First-principles data

r²SCAN+U predicts that Mg2W3O8 in P63mc (temperature: 300, grain: 50) has a lattice thermal conductivity along c at 300 K by the Boltzmann equation in r2SCAN+U of 11.53 W/(m K) and a share of the lattice thermal conductivity in r2SCAN+U at 300 K that is left in grains of 50 nm of 34 %.
HSE gives hexagonal Nb₃Ta₉Bi₄S₂₄ in P-62m, No. 189 (remark: without spin-orbit coupling) a calculated band gap of 0.31 eV.
r²SCAN predicts that tetragonal SiO₂ in I-42d, No. 122 (temperature: 600) has a lattice thermal conductivity along c at 600 K by the Boltzmann equation in r2SCAN of 4.84 W/(m K).
Boltzmann equation in r²SCAN gives rhombohedral Al₂TlRbO₄ in R3, No. 146 a share of the lattice thermal conductivity that is tunnelling between modes in r2SCAN at 300 K of 12 %, a ratio of the best direction's lattice thermal conductivity to the worst's at 300 K by the Boltzmann equation in r2SCAN of 1.35, a lattice thermal conductivity in its worst direction at 300 K by the Boltzmann equation in r2SCAN of 2.86 W/(m K), a mean width of the phonons, as a share of their frequency, in r2SCAN at 300 K of 3.1 % and a mean lattice thermal conductivity at 300 K by the Boltzmann equation in r2SCAN of 3.20 W/(m K).
r²SCAN predicts that tetragonal MgB₂ in I4₁/amd, No. 141 has an energy of formation of -0.04 eV per atom. In the lab, MgB2 (P6/mmm) shows a formation enthalpy of -55.66 kJ/mol (calorimetry).
r²SCAN, for the best-conducting or the mean polarisation predicts that trigonal Hf₅N₄ in P-3m1, No. 164 (remark: above a zero of ε1 at 3.50 eV that is too damped to count) has an energy of the lowest plasmon for the best-conducting or the mean polarisation of 18.63 eV.
revTPSS predicts that GaAl3 in Pm-3m has a density of 3.85 g/cm³ and a states at Fermi level of 0.44 per eV per atom.
r²SCAN+U gives t-FeLiO₂ in Pna2₁, No. 33 a bulk modulus of 88 GPa. Experiment gives FeLiO2 (disordered rock salt, Fm-3m) a bulk modulus of 152.8 GPa (300 K, synchrotron powder XRD).
r²SCAN with independent particles and G0W0's gap, at 230 nm predicts that triclinic ZrHf₇O₁₆ in P1, No. 1 has a birefringence at 230 nm, if that lies below the direct gap of 0.084 and a refractive index at 230 nm, if that lies below the direct gap of 2.33.
r²SCAN predicts that hexagonal Al₆ScN₇ in P6₃, No. 173 (remark: without LO-TO splitting) has a top optical phonon of 806 cm⁻¹.
r²SCAN gives orthorhombic NiCs₂As₂ in Cmcm, No. 63 an energy of formation of -0.55 eV per atom.
HSE predicts that AgBiS2 in C2/c has a calculated least direct gap of 1.89 eV and a calculated band gap with spin-orbit coupling of 1.39 eV. Experimentally, AgBiS2 (alloy, Fm-3m) has a band gap of 0.79 eV (photothermal deflection spectroscopy).
r²SCAN+U predicts that rhombohedral Cr₁₂Ni₈TlCs₇O₄₈ in R3, No. 146 (temperature: 300) has a share of the heat-carrying phonons' scattering that is by four-phonon collisions at 300 K by the Boltzmann equation in r2SCAN+U of 17.2 % and a free path beyond which half of the heat is carried at 300 K by the Boltzmann equation in r2SCAN+U of 37.0 nm.
r²SCAN+U gives monoclinic CuLa₃O₆ in P2/m, No. 10 an energy of formation of -3.03 eV per atom.
HSE gives monoclinic InSb₂Se₄Cl in C2/m, No. 12 a calculated band gap of 1.55 eV.
r²SCAN gives trigonal TiAl₂FeN₄ in P3m1, No. 156 an energy of formation of -1.31 eV per atom.
r²SCAN predicts that orthorhombic As₂TeS₂ in Pnn2, No. 34 has a bulk modulus of 13 GPa.
r²SCAN predicts that orthorhombic BiPdIr₂Hf₂ScSb₂ in Imm2, No. 44 has a density of 11.62 g/cm³, an energy above competing phases of 49 meV/atom and a cohesive energy of 5.67 eV/atom.
r²SCAN predicts that cubic TaK₂AsO₆ in Fm-3m, No. 225 has a net moment of 0.00 μB per atom.
r²SCAN gives monoclinic Pt₆Y₂Ge in C2/m, No. 12 a bulk modulus of 173 GPa.
Meep, on r²SCAN with the gap of VASP's r²SCAN+rVV10 gives Ag3Ge5P6 in I-43m (gap: own, wavelength: 365, period: 100, width: 30, height: 150) a wire-grid extinction ratio at 365 nm of 55.0 dB and a wire-grid transmittance at 365 nm of 59 %.
r²SCAN+rVV10 predicts that a (10-11) slab of trigonal SnO in P31c, No. 159 has a surface energy of 0.56 J/m².
r²SCAN gives rhombohedral WO₃ in R3m, No. 160 a shear modulus of 33 GPa and a Young's modulus of 93 GPa.
r²SCAN gives monoclinic HgMg₂BiNa₇TeO₁₂ in P2, No. 3 an energy of formation of -1.74 eV per atom.